First-principles data

According to PBE0, chalcopyrite cadmium germanium phosphide has a calculated band gap of 2.3 eV. Measurements on it find a band gap of 1.8 eV.
According to revPBE, zinc-blende CdS [F-43m] has a calculated band gap of 1.1 eV. Experimentally, it has a band gap of 2.4 eV (zincblende, 300 K, direct).
According to PBE0, wurtz-stannite copper zinc silicon sulfide (single point on the r2SCAN geometry) has a calculated band gap of 3.4 eV. Experimentally, it has a band gap of 2.97 eV (wurtz-stannite, 300 K, indirect).
At the mTASK level, orthorhombic CsPbBr3 [Pnma] (on the r2SCAN+rVV10 structure) shows a calculated band gap of 3.6 eV.
According to r2SCANh, KYbSiS4 [P2_1] has a calculated band gap of 1.2 eV. Experiment gives KYbSiS4 (monoclinic) a band gap of 2.34 eV (single crystal).
At the r²SCAN level, chalcopyrite AgInSe2 [I-42d] shows a calculated band gap of 0.4 eV. As measured, it has a band gap of 1.24 eV (chalcopyrite, direct).
At the G₀W₀@r2SCAN level, ilmenite sodium bismuthate(V) [R-3] (single point on the r2SCAN geometry) shows a calculated band gap of 3.0 eV. As measured, it has a band gap of 2.53 eV.
At the r2SCANh level, orthorhombic perovskite neodymium scandate (single point on the r2SCAN geometry) (remark: 4f levels left out) shows a calculated band gap of 5.9 eV. When NdScO3 (Pnma) is measured, the band gap is 5.52 eV (film, ellipsometry).